Computed values

## NiHI (P63/mmc, No. 194)
DFT (PBE) results
computed electronic band gap: 0.0 eV

## TiHfPb2O6 (Fm-3m, No. 225)
r²SCANh results
computed electronic band gap: 3.6 eV

## W3NbS7Se (P3m1, No. 156)
LAK results
computed electronic band gap: 0.0 eV

## FeCuBaYO5 (P4mm, No. 99), (001) in-plane biaxial strain of -1.5%
DFT (PBE) results
computed electronic band gap: 0.0 eV

## GaIn3O6 (R3, No. 146), (10-10) in-plane biaxial strain of -1.6%
DFT (PBEsol) results
computed electronic band gap: 1.4 eV

## PbSnGe2 (Pmm2, No. 25), (100) in-plane biaxial strain of -2.4%
DFT (PBEsol) results
computed electronic band gap: 0.0 eV

## AlGa2P3 (I-4m2, No. 119), +1% strain applied along the [100] axis
HSE06@PBE results
computed electronic band gap: 2.2 eV

## SnHfO4 (Cmmm, No. 65), +2% strain applied along the [100] axis
WC results
computed electronic band gap: 1.9 eV

## Cs2Se (P63/mmc, No. 194)
GW (G₀W₀@PBE) results
computed electronic band gap: 3.2 eV

## Ru6PdNiSi4 (Pm), -1.5% biaxial strain in the (001) plane
DFT (PBE) results
computed electronic band gap: 0.0 eV

## Al2FeMn (P4/mmm, No. 123)
DFT (PBEsol) results
computed electronic band gap: 0.0 eV

## Al3GaN4 (Pmc21, No. 26), Pmc21 ordering, 42% unlike pairs
HSE06@PBE results
computed electronic band gap: 4.7 eV
experimental value: Al3GaN4 (alloy, P63mc): band gap = 5.2 eV (film, doped, 295 K, photoluminescence)

## TlLuSeTe (R3m, No. 160)
r2SCAN meta-GGA results
computed electronic band gap: 1.2 eV

## PbMg2Se3 (P-3m1)
HSE06 hybrid DFT results
computed electronic band gap: 1.6 eV

## zincblende SnSb
SCAN results
computed electronic band gap: 0.0 eV
experimental value: SnSb (alloy, R-3m): band gap = 0 eV (metallic, no gap)

## HgCd6SeTe6 (Cm, No. 8)
HSE06@PBE results
computed electronic band gap: 1.0 eV

## CaF2 (Fm-3m, No. 225)
DFT-LDA results
computed electronic band gap: 6.7 eV
experimental value: band gap = 12.11 eV (fluorite, 298 K)

## TiSc2BaO6 (R32, No. 155)
DFT (PBE) results
computed electronic band gap: 2.1 eV

## In2GaBN4 (Pm, No. 6)
HSE06@PBE results
computed electronic band gap: 1.4 eV

## Sn2NiCoCu4 (Amm2, No. 38)
TPSS results
computed electronic band gap: 0.0 eV

## MoWSe4 (P-6m2, No. 187), (0001) in-plane biaxial strain of -2.4%
rev-vdW-DF2 results
computed electronic band gap: 0.9 eV
experimental value: Mo0.5W0.5Se2 (monolayer, P63/mmc): optical gap = 1.65 eV (monolayer, 12 K, photoluminescence)

## Cd3SeTe2 (Imm2, No. 44), (010) biaxial strain, ε∥ = +1.5%, ε⊥ = 0
r²SCAN+rVV10 results
computed electronic band gap: 0.9 eV

## PdCoSi2 (P21, No. 4), (001) in-plane biaxial strain of -1.5%
revTPSS results
computed electronic band gap: 0.0 eV

## ZnCdTe2 (Cm, No. 8)
PBEsol+D3(BJ) results
computed electronic band gap: 0.8 eV